{"compound": "NOClF4", "space_group": "Cm", "method": "r²SCAN+D4", "cell volume per atom [Å3/atom]": 14.8}
{"compound": "tungsten dioxydichloride", "space_group": "Fmm2", "method": "r²SCAN+rVV10", "cell volume per atom [Å3/atom]": 20.6}
{"compound": "CsNaMoSe4", "space_group": "I-4", "method": "r²SCAN+rVV10", "cell volume per atom [Å3/atom]": 33.2}
{"compound": "BaAl2Si2", "space_group": "Pnma", "method": "DFT (r2SCAN)", "cell volume per atom [Å3/atom]": 23.4, "experiment": "volume 23.12 Å³/atom (10 K, diffraction)"}
{"compound": "SnRuSe", "space_group": "Pmn21", "method": "r²SCAN+rVV10", "cell volume per atom [Å3/atom]": 19.4}
{"compound": "YbB2S4", "space_group": "I422", "method": "r²SCAN+rVV10", "cell volume per atom [Å3/atom]": 17.2}
{"compound": "RbInO2", "space_group": "R-3m", "method": "hybrid DFT (HSE06)", "cell volume per atom [Å3/atom]": 15.5}
{"compound": "CsHg5Cl11", "space_group": "C2/m", "method": "r²SCAN+rVV10", "cell volume per atom [Å3/atom]": 27.7, "experiment": "volume 28.81 Å³/atom (diffraction)"}
{"compound": "LuZnGe", "space_group": "P63/mmc", "method": "DFT (r2SCAN)", "cell volume per atom [Å3/atom]": 19.0}
{"compound": "Ba3Pb5S8", "space_group": "R-3m", "method": "r²SCAN+rVV10", "cell volume per atom [Å3/atom]": 28.6}
{"compound": "BiBr2F", "space_group": "Cmc21", "method": "optB86b-vdW", "cell volume per atom [Å3/atom]": 27.9}
{"compound": "Ca2TlIn3", "space_group": "P3m1", "method": "DFT (r2SCAN)", "cell volume per atom [Å3/atom]": 27.4}
{"compound": "monoclinic disilver telluride", "method": "hybrid DFT (HSE06)", "cell volume per atom [Å3/atom]": 23.4, "experiment": "volume 22.56 Å³/atom (297 K, diffraction)"}
{"compound": "LiBa4Nb3O12", "space_group": "R3m", "method": "DFT (r2SCAN)", "cell volume per atom [Å3/atom]": 14.2, "experiment": "LiBa4Nb3O12 (P63mc): volume 13.91 Å³/atom (diffraction)"}
{"compound": "Na3(SeO4)F", "space_group": "P-43m", "method": "DFT (r2SCAN)", "cell volume per atom [Å3/atom]": 13.9}
{"compound": "Mg3Pd2AgH3", "space_group": "Pmmm", "method": "DFT (r2SCAN)", "cell volume per atom [Å3/atom]": 12.3}